DFT results

crystal  space group  system  lab value  functional  remark  result
LaAg2Pt3  Cmmm  -  -  HSE06  -  calculated electronic band gap 0.00 eV
wurtzite cadmium selenide  -  (101̄0) plane strained biaxially by +1%  -  PET-OMat-S (machine-learned potential)  -  strain energy per atom 1.261 meV/atom; mean in-plane stress σ∥ (positive = tensile) 0.665 GPa
D019 Ti3Sn  P63/mmc  -  -  HSE06  -  mean density of states in a window of roughly ±0.2 eV centred on EF 0.800 states/eV per atom
Cd₅HgSSe₅  R3  -  -  WC  -  cell volume per atom 27.4 Å^3/atom
BaPt₂Ga₂  I4/mmm  -  -  r2SCAN  -  phonon-limited in-plane resistivity ρab at room temperature 18.72 μΩ cm; e-ph resistivity at room temperature (I ∥ c) 57.54 μΩ cm; electron-phonon coupling constant λ 0.594; mean free path of electrons at room temperature 5.369 nm
VMo₃  Fm3̄m  -  -  PET-OMat-S (machine-learned potential)  -  B0 237 GPa
Mg₃ScAg₄  P4/mmm  -  -  LDA  -  calculated electronic band gap 0.00 eV
PdGeS₂Se  C2/m  -  -  optB88-vdW  -  me* 0.38 mₑ
Zr2SSe2Te  Cm  -0.5% uniaxial strain along [010]  -  HSE06+D3(BJ)  -  mean density of states in a window of roughly ±0.2 eV centred on EF 0.044 states/eV per atom; strain energy per atom 0.224 meV/atom; longitudinal stress in uniaxial tension (+) or compression (−) -0.532 GPa
ScCuRhSi₂  F222  -  -  HSE06  -  calculated electronic band gap 0.00 eV
BaWO₃  Pm3̄m  -  -  r2SCAN+rVV10  -  cell volume per atom 13.1 Å^3/atom
ZrGeO₄ (zirconium germanate)  Cmmm  +1.5% (001) biaxial strain, out-of-plane dimension fixed  -  r2SCANh  -  calculated electronic band gap 2.79 eV
TaTiSi  Fmmm  -  -  r2SCAN+SOC  -  cell volume per atom 15.7 Å^3/atom
La₄Ru₄Si₃Ge  I4mm  -  -  PBEsol+DMFT  -  maximum long-time d-shell magnetic moment in the paramagnetic phase 0.044 μB; largest instantaneous d-shell moment m_inst 1.454 μB; quasiparticle mass enhancement 1.043
Pb₄SSe₂Te  P4/mmm  +1% (001) biaxial strain, out-of-plane dimension fixed  -  ωB97X  -  calculated smallest direct gap 4.326 eV
In₂Te₅ (diindium pentatelluride)  I4/m  (001) plane strained biaxially by -4.5%  unstrained In2Te5 (C2/c): volume = 35.19 Å³/atom (diffraction)  PET-OMAD-S (machine-learned potential)  -  cell volume per atom 30.9 Å^3/atom
Sn₃S₂Se₄  P3̄m1  -  -  PET-OMAD-S+D3(BJ) (machine-learned potential)  doubtful: it relaxed to a cell whose proportions differ from the given one's by over 8%  lowest optical phonon frequency at Γ (imaginary shown as negative) 31.84 cm⁻¹
HfZr3Ge4Sb4  I4mm  -  -  PBEsol  -  formation energy per atom -0.65 eV atom⁻¹
SrSnF₆  P312  +1.8% shear deformation between [112̄0] and [11̄00]  -  WC  -  strain energy per atom 0.087 meV/atom; τ_shear 0.105 GPa
fcc copper  -  +2% axial strain in the [110] direction  unstrained Cu (Fm-3m): plasma energy = 8.7 eV (Drude fit with constant interband permittivity)  r2SCAN  -  mean density of states in a window of roughly ±0.2 eV centred on EF 0.287 states/eV per atom; Fermi velocity averaged over the Fermi surface 11.38 10⁵ m/s; free-carrier plasma energy averaged over all directions 9.218 eV; orientationally averaged ρλ figure of merit 6.610 10⁻¹⁶ Ω m²; strain energy per atom 2.057 meV/atom; longitudinal stress in uniaxial tension (+) or compression (−) 2.708 GPa
KBaSeCl  P4/mmm  -  -  LDA  -  cell volume per atom 31.8 Å^3/atom
InGaPSb  Pmm2  -1.5% uniaxial strain along [100]  -  HSE06  -  cell volume per atom 26.9 Å^3/atom
Ag2CdSiS4  Pmn21  -1.2% biaxial strain in the (010) plane  -  PBEsol  -  cell volume per atom 21.3 Å^3/atom
LaGa₆  P4/mmm  -  -  optPBE-vdW  -  formation energy per atom -0.35 eV atom⁻¹